Calculated properties

Formula & Symmetry & Case & Method & Remark & Result & experimental value \\
\hline
Bi$_2$ClInSe$_4$ & C2/m, monoclinic & - & DFT-r2SCAN & doubtful: it relaxed to a cell whose proportions differ from the given one's by over 8% & theoretical smallest direct gap 1.832 eV & - \\
Ba$_2$S$_3$Zn & Pnma, orthorhombic & ε$_{biax}$ = +1.6% in the (001) plane, all other strains zero & DFT-HSE06 & - & theoretical band gap 3.0 eV & unstrained Ba2S3Zn (Pnma): band gap 3.18 eV (powder, optical absorption spectrum) \\
CdO$_2$Sn & Pmm2, orthorhombic & pressure: 8 GPa & r²SCAN+rVV10 & doubtful & hole mass (harmonic mean over directions) 0.392 m_e & - \\
Mn2HfTeO8 & Cmmm & spins ferromagnetic & DFT-PBEsol & - & volume 11 Å³ per atom & - \\
AlN$_2$Nb$_3$ & P6$_3$/mmc, hexagonal & - & SevenNet-l3i5 (machine-learned potential) & - & bulk modulus 175 GPa & - \\
Ge$_6$K & Cmcm, orthorhombic & - & DFT-PBEsol & - & volume 23 Å³ per atom & - \\
Sn3TiSSe7 & Cm & - & rVV10 & without LO-TO splitting & highest zone-center phonon 315 cm⁻¹ & - \\
Bi$_2$Ca$_2$CsK & P4mm, tetragonal & - & PET-OMat-S (machine-learned potential) & - & elastic constant C44 4.55 GPa; Poisson's ratio (Hill average) 0.294; longitudinal speed of sound in a polycrystal 2.455 km/s; transverse speed of sound in a polycrystal 1.326 km/s; elastic Debye temperature 124.5 K & - \\
BiO$_6$SbSr$_2$ & R-3, rhombohedral & in the Ca$_2$BiSbO$_6$ lattice & DFT-HSE06 & - & theoretical smallest direct gap 4.245 eV; median energy of the optical transitions 9.541 eV & - \\
Co & Pm-3n, cubic & - & PBEsol+SOC & - & density of states within about 0.2 eV of the Fermi level 1.221 states/eV per atom; largest spin moment on one atom 1.700 μB; largest orbital moment on one atom, in size 0.079 μB & Co (phase not stated): ordered moment 1.71 μB (for Co, spin moment, 3d plus 4s, neutron diffraction) \\
ScTi2B6 & P6/mmm & - & SevenNet-l3i5 (machine-learned potential) & without LO-TO splitting & highest zone-center phonon 854 cm⁻¹ & - \\
C$_4$N$_5$S$_3$ & P-1, triclinic & -2% strain applied along the [010] axis & r²SCAN+D3(BJ) & - & lattice constant a 4.191 Å; lattice constant b 8.236 Å; lattice constant c 9.897 Å; density 2.212 g/cm³; mean distance to the nearest neighbour 1.427 Å; shortest distance from S to its first shell of neighbours 1.620 Å & C4N5S3 (P-1): a = 4.446, b = 8.407, c = 9.671 Å (single crystal, 293 K, single-crystal X-ray diffraction, on the paper's own axes) \\
PbSiOSe2 & P212121 & - & SevenNet-0 (machine-learned potential) & - & volume 26 Å³ per atom & - \\
Pt$_2$ReSSe$_5$ & P3m1, trigonal & - & r²SCAN+rVV10 & doubtful; without LO-TO splitting & highest zone-center phonon 318 cm⁻¹ & - \\
ordered Ba$_{0.25}$Sr$_{0.75}$O & Cmmm, orthorhombic & - & DFT-HSE06 & doubtful: it includes the strain energy of another functional's geometry & formation energy -2.7 eV per atom & - \\
Ga$_2$MnSe$_4$ & I-4, tetragonal & moments alternating up-down-up-down & DFT-PBEsol & - & magnetic moment 0.0 μB per atom & - \\
C$_6$H$_{18}$Cr$_2$N$_{12}$ & R-3, rhombohedral & - & r²SCAN+rVV10 & doubtful: two programs disagree under rVV10 & hole mass (harmonic mean over directions) 6.448 m_e & - \\
Al$_2$CrFe$_5$ & I4/mmm, tetragonal & +1.2% strain applied along the [001] axis & PBEsol+DMFT & - & theoretical band gap 0.0 eV & - \\
Ge$_2$IrLaMg & I-4m2, tetragonal & +2.4% strain applied along the [001] axis & BLYP & - & volume 21 Å³ per atom & - \\
Mg$_3$O$_6$Sn$_2$Zn & P4mm, tetragonal & pressure: 3 GPa & r²SCAN+D3(BJ) & - & volume 14 Å³ per atom & - \\
ordered Sn$_{0.25}$Ge$_{0.375}$Si$_{0.375}$ & Amm2, orthorhombic & - & DFT-HSE06 & - & theoretical band gap 0.4 eV & - \\
CaNi2As2 & P4/nmm & -3% biaxial strain in the (001) plane & PET-OMAD-S (machine-learned potential) & - & volume 16 Å³ per atom & - \\
Ge$_2$Ni$_3$Pd$_3$Si$_2$ & Cm, monoclinic & - & PET-OMat-S (machine-learned potential) & without LO-TO splitting & highest zone-center phonon 401 cm⁻¹ & - \\
C$_{12}$H$_{12}$P$_2$S$_2$ & P-1, triclinic & pressure: 3 GPa & rVV10 & - & hole mass (harmonic mean over directions) 1.399 m_e & - \\
C$_{26}$H$_{34}$N$_4$ & P-1, triclinic & pressure: 1 GPa & PET-OMat-S+D3(BJ) (machine-learned potential) & - & volume 7 Å³ per atom & C26H34N4 (P-1) at ambient pressure: volume 8.30 Å³/atom (173 K, diffraction) \\
CaMnO$_8$STe & P3m1, trigonal & in the CaMgTeSO$_8$ lattice & DD-r²SCANH & - & magnetic moment 0.4 μB per atom & - \\
La$_3$N$_2$Sn & I4/mmm, tetragonal & - & DFT-HSE06 & doubtful: it includes the strain energy of another functional's geometry & formation energy -1.2 eV per atom & - \\
Si$_2$W$_3$ & P4/mbm, tetragonal & ε$_{biax}$ = +2% in the (001) plane & HISS+SOC & - & theoretical band gap 0.0 eV & - \\
cation-ordered orthorhombic N$_2$TiZn & - & - & PET-OMat-S (machine-learned potential) & - & volume 12 Å³ per atom & - \\
O$_3$PbV & P2$_1$/m, monoclinic & - & B1WC & doubtful & theoretical band gap 2.3 eV & - \\
C$_4$H$_5$N$_3$O$_2$ & P1, triclinic & pressure: 2 GPa & r²SCAN+D3(BJ) & - & hole mass (harmonic mean over directions) 1.622 m_e & - \\
Mo$_2$S$_8$TaW & Cm, monoclinic & ε$_{biax}$ = -3.6% in the (100) plane & MS1 & - & density of states within about 0.4 eV of the Fermi level 0.288 states/eV per atom & - \\